Computed values

r2SCAN+D3(BJ) predicts that GdHBr2 [P63/mmc] (on the lattice of ErHBr2) (remark: without LO-TO splitting) has a highest-frequency Γ mode without LO–TO splitting of 1208 cm-1. PBEsol predicts that VB [Pnma] has a cell volume per atom of 8.9 Å³ per atom. When VB (Cmcm) is measured, the volume is 9.43 Å³/atom (diffraction). HSE06 predicts that C54 RuAl$_{2}$ has a lattice parameter a of 4.692 Å, a length of lattice vector b of 7.966 Å, a c lattice constant of 8.749 Å, a crystal density of 6.298 g cm⁻³, a mean nearest-neighbour distance of 2.560 Å and a smallest first-neighbour distance of aluminum of 2.560 Å. Experimentally, it has a = 4.716, b = 8.011, c = 8.788 Å (powder, X-ray Rietveld refinement, on the paper's own axes) and a density of 6.206 g/cm³ (X-ray). HSE06 predicts that BaSr2ZnSi2O8 [P-3m1] has a computed E$_{g}$^dir of 6.492 eV. SevenNet-0 (machine-learned potential) gives Zr2CuZn [P4/mmm] (remark: doubtful: it relaxed to a cell whose proportions differ from the given one's by over 8%) a second-order elastic constant C$_{44}$ of 37.43 GPa, a Poisson's ratio (Voigt–Reuss–Hill average) of 0.422, a longitudinal sound velocity v$_{l}$ (polycrystalline) of 4.401 km s⁻¹, a transverse elastic wave velocity in the polycrystal of 1.615 km s⁻¹ and a Debye temperature Θ$_{D}$ from the average sound velocity of 208.0 K. rVV10 gives Sn1 Te1 [R$\bar{3}$m, #166] (under biaxial strain of +1.5% in the (0001) plane, other dimensions fixed) a computed E$_{g}$ of 0.00 eV. As measured, unstrained Sn1 Te1 (NaCl type, Fm-3m) has a band gap of 0.18 eV (at L). r2SCAN gives Mo3 Nb1 Ti2 [Pm, #6] a lattice parameter a of 4.372 Å, a length of lattice vector b of 3.203 Å, a c lattice constant of 7.264 Å, a crystal density of 8.155 g cm⁻³, a mean nearest-neighbour distance of 2.713 Å and a mean nearest-neighbour (NN) distance of niobium for a coordination number of 14 of 2.951 Å. TASK gives Ga2 In1 P1 Sb2 [P3m1, #156] a DOS within ~0.2 eV of E$_{F}$ of 0.050 states/eV per atom. HSE06 gives Ag1 Cu1 Ga2 S1 Se1 Te2 [P1, #1] a crystal density of 5.527 g cm⁻³, a mean nearest-neighbour distance of 2.445 Å, a lattice parameter a of 5.884 Å, a length of lattice vector b of 6.040 Å, a c lattice constant of 7.083 Å and a mean nearest-neighbour (NN) distance of selenium for a coordination number of 4 of 2.543 Å. r2SCAN+rVV10 gives Fe5 Hf1 [F$\bar{4}$3m, #216] a cell volume per atom of 13.2 Å³ per atom. HSE06 predicts that Hg6SSe4Te [P3m1] has a computed E$_{g}$ of 0.00 eV. r2SCAN gives Cl4 I2 Rb2 Te1 [I4/m, #87] a crystal density of 3.507 g cm⁻³, a mean nearest-neighbour distance of 2.841 Å, a lattice parameter a of 7.742 Å, a c lattice constant of 10.97 Å and a ⟨d$_{NN}$⟩ (Rb site, 12-fold coordination) of 3.903 Å.